According to r²SCAN, tetragonal Bi2RuVO6 (P4/mmm, tetragonal) (pressure: 12 GPa) (remark: doubtful) has a net magnetic moment μ of 0.1 μ_B/atom.

According to PBE+U, monoclinic MnFe2F9 (C2/m, monoclinic) has a net magnetic moment μ of 1.2 μ_B/atom.

In the lab, unstrained FeCoPtNi (alloy, Fm-3m) shows a saturation moment per atom of 1.452 μB (50 K, isothermal magnetization). At the WC level, orthorhombic FeCoPtNi (Pmmm, orthorhombic) ([010]–[100] shear strain: +1.5%) shows a net magnetic moment μ of 1.4 μ_B/atom.

According to GGA-PBEsol, VNbO4 (I-4m2) (-0.5% biaxial strain in the (001) plane) has a net magnetic moment μ of 0.3 μ_B/atom.